First-principles data

monoclinic Ga₃InBNP₄ (space group Cm) / GGA-PBEsol (remark: doubtful: the gap is so narrow that the bands may be crossed or inverted) / calculated energy band gap 0.1 eV
BaPtAl2 (space group R3m), (11-20) surface, 6.5 Å film / rMS-RPBEl / calculated energy band gap 0.0 eV
CrB-type yttrium monosilicide(001), slab thickness = 17.1 Å / HSE / calculated energy band gap 0.0 eV [experiment: bulk YSi (Cmcm): band gap 0 eV (metallic, no gap)]
tetragonal hafnium titanium carbide Hf₄TiC₅(100) (space group I4/m), slab thickness = 7.2 Å / HSE / calculated energy band gap 0.0 eV
orthorhombic vanadium tin sulfide VSnS₄ (space group Pmn2₁), two-dimensional structure, 1-layer slab / DFT-LDA / calculated energy band gap 0.0 eV
cubic WN (tungsten mononitride) (space group Pm3̄m), (110) surface, slab thickness = 6.7 Å / HSE / calculated energy band gap 0.0 eV
tetragonal CoPtPdNi intermetallic (space group I4̄m2) / BLYP / calculated energy band gap 0.0 eV
orthorhombic Rh₃Co₄ intermetallic (space group Imm2) / PBEsol+DMFT / calculated energy band gap 0.0 eV
La3Ag2Zn (space group P4/mmm) / GGA-PBEsol / calculated energy band gap 0.0 eV
LaRu2P2 (space group I4/mmm) / r²SCAN / calculated energy band gap 0.0 eV [experiment: band gap 0 eV (a metal, no gap)]
tetragonal scandium bismuth oxide Sc₂BiO(100) (space group P4/nmm), slab thickness = 10.5 Å / DFT-LDA / calculated energy band gap 0.0 eV
tetragonal Ag₅Al₂ intermetallic (space group I4/mmm), (110) surface, slab thickness = 6.5 Å / HSEsol / calculated energy band gap 0.0 eV